Simulation summary

[SevenNet-l3i5 (machine-learned potential)] hcp Al [P63/mmc], started as hcp: V/N = 16.5 Å³ per atom [observed: Al (Fm-3m): volume 16.60 Å³/atom (diffraction)]
[HSEsol] SrCaTi2O6 [#63]: theoretical band gap = 3.47 eV
[DFT-PBE] IrNiSi2 [Pmm2], +1% biaxial strain in the (001) plane: electronic DOS in a window of about ±0.2 eV centered on the Fermi energy = 0.292 states/eV per atom, average vF = 5.348 10⁵ m/s
[EAM (force field)] face-centered cubic Pd: V/N = 14.7 Å³ per atom [observed: volume 14.71 Å³/atom (diffraction)]
[DFT-PBEsol] AuAlTe2 [#156], (0001) biaxial strain, ε∥ = -3.6%, ε⊥ = 0: electronic DOS in a window of about ±0.2 eV centered on the Fermi energy = 0.289 states/eV per atom, average vF = 3.700 10⁵ m/s, strain energy = 27.67 meV per atom, mean in-plane stress σ∥ (positive = tensile) = -4.411 GPa
[AM05] L12 Ni3Fe [Pm-3m], +2.4% biaxial strain in the (001) plane: net spin moment = 1.19 Bohr magnetons per atom [observed: unstrained Ni3Fe (Pm-3m): saturation moment per atom 1.183 μB (magnetic induction)]
[DFT-PBE] Ga2O3 [#167], at the lattice parameters of Al2O3: average nearest-neighbor distance ⟨dNN⟩ = 1.865 Å, mean distance between the gallium site and the 6 closest atoms = 1.939 Å
[DFT-PBEsol] AgBr [#216]: V/N = 28.9 Å³ per atom [observed: AgBr (Fm-3m): volume 24.07 Å³/atom (diffraction)]
[hybrid DFT (HSE06)] ZrSiC2 [P63mc]: theoretical band gap = 1.28 eV
[DFT-PBEsol] In2GaAlS6 [#187], at 1 gigapascals: relative change in volume ΔV/V0 = -1.169 %
[DFT (r2SCAN)] KSnAs [P63mc]: G_Hill = 18.75 GPa, Hill Young's modulus EH = 46.25 GPa, elastic stiffness constant C11 = 61.39 GPa, elastic stiffness constant C12 = 18.22 GPa, elastic stiffness constant C13 = 15.77 GPa
[DFT-PBEsol] cubic AlN [#216]: theoretical smallest valence-to-conduction band gap at the same k-point = 3.920 eV [observed: AlN (F-43m): smallest direct gap 5.93 eV (film, spectroscopic ellipsometry)]